Computed values

PET-OMat-S (machine-learned potential) run on KTlI2 (P4/mmm), (110) surface, 6.1 Å film finished: specific surface energy = 0.08 J/m²
PBEsol run on CuZnO2, thin film exposing the (110) face, ~8 Å slab cut parallel to {110} of the tetragonal parent structure, with Mg occupying the outermost Cu sites finished: magnetic moment per atom = 0.12 μB/atom
PBE run on Ti2CN (R-3m, no. 166), substitutional O impurity at the N site, doped with 14.3% oxygen finished: a-axis lattice constant = 3.033 Å, unit-cell parameter c = 14.93 Å, average distance from the dopant site to its 6 nearest neighbors = 2.212 Å, relative change in volume per atom = 0.316 %
PBE run on RuNiGe2 (P21), (100) surface, 14.3 Å film finished: average distance from each atom to its closest neighbor = 2.437 Å, film thickness measured between the outermost atomic centers = 12.90 Å, shortest interatomic distance = 2.374 Å
revTPSS run on ordered WS0.25Se1.75 (P3m1, no. 156), substitutional Bi impurity at the Se site (site 2 of 7), sublattice concentration 1/21 (remark: doubtful: the moment doesn't fit the electron count, so bands are partly filled on this k-mesh) finished: theoretical largest E_g near the Fermi energy = 0.335 eV, theoretical HOMO-LUMO energy gap ΔE_HL = 0.000 eV
LDA run on Ga3Te2Se, substitutional Sb impurity at the Te site (site 4 of 4) in a sheet, doped with 12.5% antimony finished: E_vac − E_F = 5.18 eV
HSE06@PBE run on ilmenite LiNbO3 finished: theoretical largest E_g near the Fermi energy = 5.867 eV, theoretical HOMO-LUMO energy gap ΔE_HL = 5.867 eV [experiment: LiNbO3 (R3c): optical gap = 3.83 eV (optical absorption)]
PBEsol run on Al2Cu (P2/m, no. 10) finished: average volume per atom = 14.1 A^3/atom [experiment: Al2Cu (I4/mcm): volume = 14.96 Å³/atom (diffraction)]